We ran HSE on gallium substituting for zinc (Ga$_{Zn}$) (next to 4 Te) in HgZn$_2$STe$_2$ in P3m1, No. 156 (1 out of 8) (remark: doubtful) and found that its calculated widest gap near the Fermi level is 0.292 eV and its calculated gap between filled and empty levels is 0.000 eV.
We ran HSE on copper substituting for tin (Cu$_{Sn}$) in SnSb$_2$Te$_4$ in R$\bar{3}$m, No. 166 (1 out of 4) and found that its calculated widest gap near the Fermi level is 0.643 eV and its calculated gap between filled and empty levels is 0.000 eV.
When a neutral hydrogen interstitial defect (H$_{i}$) in ordered In$_{0.75}$Al$_{0.25}$P$_{0.75}$Sb$_{0.25}$ in Cm, No. 8 (cell size N$_{atoms}$ = 32) is calculated with r2SCAN+rVV10, the calculated widest gap near the Fermi level is 0.667 eV and the calculated gap between filled and empty levels is 0.000 eV.
We ran HSEsol on trirutile MgBi$_2$O$_6$ and found that its calculated widest gap near the Fermi level is 0.909 eV and its calculated gap between filled and empty levels is 0.909 eV. Experimentally, MgBi2O6 (P42/mnm) has a band gap of 1.66 eV (trirutile, powder, UV-Vis diffuse reflectance).
We ran HSE on a neutral oxygen-site vacancy (V$_{O}$) (next to 1 Mg, 1 Si and 2 Zn) in ordered Mg$_{0.5}$Zn$_{1.5}$SiO$_4$ in Imm2, No. 44 (cell size N$_{atoms}$ = 28) and found that its calculated widest gap near the Fermi level is 2.330 eV and its calculated gap between filled and empty levels is 2.330 eV.
When arsenic substituting for nitrogen (As$_{N}$) (next to 4 Al) in Ga$_2$Al$_3$N$_4$P in I$\bar{4}$m2, No. 119 (1 out of 20) is calculated with HSE, the calculated widest gap near the Fermi level is 0.657 eV and the calculated gap between filled and empty levels is 0.657 eV.
We ran GGA-PBEsol on selenium substituting for antimony (Se$_{Sb}$) in BaMg$_2$Sb$_2$ in C2/c, No. 15 (1 out of 16) and found that its calculated widest gap near the Fermi level is 0.996 eV and its calculated gap between filled and empty levels is 0.000 eV.
When ordered LiIn$_{0.5}$Al$_{0.5}$Se$_2$ in I$\bar{4}$2m, No. 121 is calculated with HSE, the calculated widest gap near the Fermi level is 2.568 eV and the calculated gap between filled and empty levels is 2.568 eV.
When Fr$_2$VOF$_5$ in I4mm, No. 107 is calculated with DD-RSH-CAM, the calculated widest gap near the Fermi level is 8.447 eV and the calculated gap between filled and empty levels is 8.447 eV.
When a neutral chlorine-site vacancy (V$_{Cl}$) in FrKCl$_2$ in R$\bar{3}$m, No. 166 (cell size N$_{atoms}$ = 28) is calculated with GGA-PBEsol (remark: doubtful: the moment doesn't fit the electron count, so bands are partly filled on this k-mesh), the calculated widest gap near the Fermi level is 3.844 eV and the calculated gap between filled and empty levels is 0.000 eV.
We ran HSE on ordered PbCdS$_{1.5}$Se$_{0.5}$ in R$\bar{3}$m, No. 166 and found that its calculated widest gap near the Fermi level is 1.177 eV and its calculated gap between filled and empty levels is 1.177 eV.
When a neutral oxygen-site vacancy (V$_{O}$) in SrHfO$_3$ in R$\bar{3}$, No. 148 (cell size N$_{atoms}$ = 30) is calculated with GW (G0W0@PBEsol), the calculated widest gap near the Fermi level is 2.787 eV and the calculated gap between filled and empty levels is 2.596 eV. As measured, undoped SrHfO3 (cubic perovskite, Pm-3m) has a band gap of 6.1 eV.
When iridium substituting for gallium (Ir$_{Ga}$) in wolframite-type GaTaO$_4$ in P2/c, No. 13 (with 25% iridium) is calculated with LDA, the calculated widest gap near the Fermi level is 1.338 eV and the calculated gap between filled and empty levels is 1.338 eV. In experiments on undoped GaTaO4 (P2/c), the band gap is 4.61 eV (powder, diffuse reflectance).
When NaTl2AlF6 in Fm-3m is calculated with HSE, the calculated widest gap near the Fermi level is 5.679 eV and the calculated gap between filled and empty levels is 5.679 eV.
When lithium substituting for copper (Li$_{Cu}$) in Sr$_2$CuF$_6$ in Cmce, No. 64 (1 out of 4) is calculated with DD-RSH-CAM (remark: doubtful), the calculated widest gap near the Fermi level is 5.763 eV.
When selenium substituting for phosphorus (Se$_{P}$) in RbZnP in P$\bar{6}$m2, No. 187 (1 out of 12) is calculated with r²SCAN, the calculated widest gap near the Fermi level is 1.114 eV and the calculated gap between filled and empty levels is 0.000 eV.
We ran SCAN+rVV10 on NaLi$_2$LaP$_2$ in P$\bar{3}$m1, No. 164 and found that its calculated widest gap near the Fermi level is 1.032 eV and its calculated gap between filled and empty levels is 1.032 eV.
When neutral sulfur on the selenium site (S$_{Se}$) (site 1 of 5) in ordered Hf$_{0.6}$Zr$_{0.4}$SSe in P3m1, No. 156 (cell size N$_{atoms}$ = 45) is calculated with DD-RSH-CAM, the calculated widest gap near the Fermi level is 1.356 eV and the calculated gap between filled and empty levels is 1.356 eV.
When AgAlTe$_2$ in I$\bar{4}$2d, No. 122 is calculated with GW (G0W0@r2SCAN), the calculated widest gap near the Fermi level is 2.059 eV and the calculated gap between filled and empty levels is 2.059 eV. When it is measured, the band gap is 2.27 eV (chalcopyrite, 300 K).
We ran optB86b-vdW on gallium substituting for aluminum (Ga$_{Al}$) (site 2 of 7) in ordered In$_{0.125}$Al$_{0.875}$As in R3m, No. 160 (1 out of 21) and found that its calculated widest gap near the Fermi level is 0.934 eV and its calculated gap between filled and empty levels is 0.934 eV.
When selenium substituting for tungsten (Se$_{W}$) in scheelite CaWO$_4$ (with 25% selenium) is calculated with SCAN, the calculated widest gap near the Fermi level is 4.770 eV and the calculated gap between filled and empty levels is 4.770 eV.
We ran HSE on potassium substituting for cesium (K$_{Cs}$) in Cs$_2$ZrBr$_5$I in I4mm, No. 107 (1 out of 8) and found that its calculated widest gap near the Fermi level is 3.330 eV and its calculated gap between filled and empty levels is 3.330 eV.
When niobium substituting for chromium (Nb$_{Cr}$) in MgCoCrS$_4$ in Imma, No. 74 (1 out of 4) is calculated with HSE, the calculated widest gap near the Fermi level is 0.241 eV, the calculated gap between filled and empty levels is 0.000 eV, the net spin moment of the cell is 11 μB and the largest spin moment on one atom is 3.103 μB.
When Cd substituting for Hg in HgP2 in Pna21 (6.25% Cd) is calculated with HSE, the calculated widest gap near the Fermi level is 1.932 eV and the calculated gap between filled and empty levels is 1.932 eV.